First-principles data

| Crystal | Symmetry | System | Theory | Result | lab value |
|---|---|---|---|---|---|
| LiAgSe | F-43m | on the lattice of LiAgS | PBE+D3(BJ) | bulk modulus 94 GPa | - |
| WZ indium phosphide | - | - | GFN1-xTB (tight binding) | polycrystalline shear modulus in the Voigt-Reuss-Hill approximation 25.63 GPa; Hill-averaged Young's modulus 68.27 GPa; relative energy vs. the sphalerite-type polymorph 12.57 meV atom⁻¹ | InP (F-43m): shear modulus 34.3 GPa (isotropic average of measured elastic constants), Young's modulus 89 GPa |